Calculated properties

At the DFT-PBEsol level, BAl2P2As (space group No. 156) shows a transverse speed of sound in a polycrystal of 4.227 km/s and an elastic Debye temperature of 531.4 K.
According to PET-OMAD-S (machine-learned potential), ordered Ta0.5Nb0.5Al3 (space group No. 65) has a transverse speed of sound in a polycrystal of 3.859 km/s and an elastic Debye temperature of 508.1 K.
According to DFT-PBEsol, ordered In0.5Ga0.5P (space group No. 156) (under uniaxial strain of +2.4% in the [0001] direction) has a transverse speed of sound in a polycrystal of 2.975 km/s and an elastic Debye temperature of 346.3 K.
As measured, unstrained ZnS (F-43m) has a transverse speed of sound of 2.78 km/s (from the shear modulus and density). As measured, unstrained ZnS (phase not stated) has a Debye temperature of 315 K (calorimetric, low-temperature limit). According to DFT-PBEsol, wurtzite zinc sulphide ((0001) in-plane biaxial strain of +2%) has a transverse speed of sound in a polycrystal of 2.856 km/s and an elastic Debye temperature of 351.4 K.